Formula; Space group; System; Method; Remark; Result; measured
HfRu3Si4; Pm; -; r²SCAN; -; calculated band gap 0.0 eV; -
red lead (Pb3O4); -; biaxial ε∥ = +1%, (100) plane; r²SCAN; doubtful; hole mass (harmonic mean over directions) 1.145 m_e; -
Pt2Si; Fm-3m; -; optB86b-vdW; -; volume 16 Å³ per atom; Pt2Si (I4/mmm): volume = 15.49 Å³/atom (diffraction)
Co3Pd2; P4/mmm; -; r²SCAN; -; volume 13 Å³ per atom; -